Calculated properties

In the lab, MgBe2N2 (P-3m1) shows a volume of 7.70 Å³/atom (diffraction). When MgBe<sub>2</sub>N<sub>2</sub> (No. 164) is calculated with PBEsol, the V/N is 7.6 Å³/atom.

We ran r2SCAN on Ba2CrMn2P2O2 (P4/mmm) and found that its V/N is 18.6 Å³/atom.

When Os<sub>2</sub>TiGe (No. 225) is calculated with r2SCAN, the V/N is 14.1 Å³/atom.

When Ta2PdSe6 (C2/m) is calculated with rev-vdW-DF2, the V/N is 22.2 Å³/atom.

We ran r2SCAN on W<sub>5</sub>AuBi (No. 160) and found that its V/N is 17.4 Å³/atom.

When Li<sub>7</sub>SbS<sub>2</sub> (No. 44) is calculated with r2SCAN+rVV10, the V/N is 16.5 Å³/atom.

When Fe3O4 (Fd-3m) is measured, the volume is 10.54 Å³/atom (12 K, diffraction). When Fe<sub>3</sub>O<sub>4</sub> (No. 24) is calculated with r2SCAN+U, the V/N is 10.8 Å³/atom.

When Ba<sub>3</sub>Sc<sub>2</sub>P<sub>4</sub> (No. 15) is calculated with r2SCAN, the V/N is 31.0 Å³/atom.

We ran r2SCAN on Ti11MnO4 (P63/mmc) and found that its V/N is 13.3 Å³/atom.

When GaRuO<sub>4</sub> (No. 109) is calculated with r2SCANh, the V/N is 10.2 Å³/atom.

When Cs4CuGaTe4 (I-4) is calculated with r2SCAN+rVV10, the V/N is 51.5 Å³/atom.

When In5Si2 (Cmcm) is calculated with PBEsol, the V/N is 24.2 Å³/atom.

In the lab, FeS (P-62c) shows a volume of 15.10 Å³/atom (diffraction). When FeS (R-3m) is calculated with r2SCAN+rVV10, the V/N is 14.9 Å³/atom.

When Pd<sub>8</sub>AuAl<sub>2</sub> (No. 12) is calculated with r2SCAN, the V/N is 14.9 Å³/atom.

We ran r2SCAN on SrRuO<sub>5</sub> (No. 14) and found that its V/N is 15.2 Å³/atom.

When Zr3Nb2Sn2As (I4/m) is calculated with r2SCAN, the V/N is 20.0 Å³/atom.

When NiCr<sub>2</sub>S<sub>4</sub> (No. 12) is calculated with r2SCAN, the V/N is 16.1 Å³/atom.

When LaCuSb2O5 (P21) (no spin) is calculated with r2SCAN+rVV10, the V/N is 15.2 Å³/atom.

When Mn<sub>3</sub>B (No. 63) is calculated with r2SCAN, the V/N is 10.8 Å³/atom.

When Sr<sub>4</sub>CuO<sub>5</sub> (No. 59) is calculated with r2SCAN, the V/N is 15.6 Å³/atom.

We ran r2SCAN on Th4Pt3AuCdBi (Pm) and found that its V/N is 24.8 Å³/atom.

When Sn<sub>5</sub>C (No. 51) is calculated with r2SCAN, the V/N is 30.9 Å³/atom.

When Au<sub>4</sub>ZrO<sub>4</sub> (No. 5) is calculated with r2SCAN, the V/N is 15.3 Å³/atom.

We ran r2SCAN on PdB<sub>3</sub> (No. 194) and found that its V/N is 8.4 Å³/atom.

Experimentally, NbCo2 (Fd-3m) has a volume of 12.95 Å³/atom (diffraction). When NbCo<sub>2</sub> (No. 12) is calculated with r2SCAN+rVV10, the V/N is 13.2 Å³/atom.

When CuNi2O3 (C2/m) is calculated with r2SCAN+U, the V/N is 9.4 Å³/atom.

We ran r2SCAN+U on Cu<sub>3</sub>SnO<sub>5</sub> (No. 33) and found that its V/N is 11.0 Å³/atom.

We ran r2SCAN+rVV10 on SnTa<sub>4</sub>WO<sub>14</sub> (No. 9) (no spin) and found that its V/N is 12.3 Å³/atom.

When Na<sub>2</sub>NiTi<sub>6</sub>N<sub>9</sub> (No. 12) is calculated with r2SCAN, the V/N is 10.6 Å³/atom.

We ran PBEsol on YFeCuGe<sub>2</sub> (No. 11) and found that its V/N is 16.0 Å³/atom.

We ran r2SCAN+U on V<sub>4</sub>O<sub>5</sub> (No. 87) and found that its V/N is 10.1 Å³/atom.

We ran r2SCAN+rVV10 on ordered InTe<sub>0.5</sub>Se<sub>2.5</sub> (No. 164) and found that its V/N is 26.2 Å³/atom.